| Crystal | Space group | Case | measured | Method | Result |
|---|---|---|---|---|---|
| O4RhScZn | Imma | (100) plane strained biaxially by +1.5%, remaining dimensions unchanged | - | DFT-HSE06 | computed Eg (direct) 2.574 eV |
| InPS4 | I222 | - | InPS4 (I-4): band gap = 3.44 eV | GW (G0W0 from r2SCAN) | computed Eg (direct) 3.927 eV |
| BiNaSe2 | R-3m | - | - | r2SCAN50 | computed Eg (direct) 3.861 eV |
| ordered Ga0.25Al0.75N | P-43m | at 10 GPa | Ga0.25Al0.75N (alloy, P63mc): band gap = 5.2 eV (film, doped, 295 K, photoluminescence) | DFT-HSE06 | computed Eg (direct) 4.711 eV |
| AuKSe | Cmcm | - | - | HSE06@PBE | computed Eg (direct) 2.985 eV |
| SrScAgS3 | Cmcm | - | - | DFT-HSE06 | computed Eg (direct) 2.499 eV; harmonic average of the effective mass of holes over crystal directions 0.585 mₑ; modulus of rigidity (Hill average) 25.62 GPa; isotropic Young's modulus in the Voigt–Reuss–Hill (VRH) scheme 67.08 GPa; ν_VRH 0.309; polycrystalline longitudinal sound velocity 4.623 km/s |
| PoO2 (polonium dioxide) | Fm-3m | ε_biax = +3% in the (001) plane | - | HISS+SOC | computed Eg (direct) 3.718 eV; E_strained − E_unstrained 30.68 meV atom⁻¹; direction-averaged in-plane stress σip (positive for tension) 11.95 GPa |
| SrNb2O6 | C2/m | - | SrNb2O6 (P21/c): band gap = 4.18 eV (powder, UV-vis diffuse reflectance absorption edge) | vdW-DF-C09 | computed Eg (direct) 3.437 eV |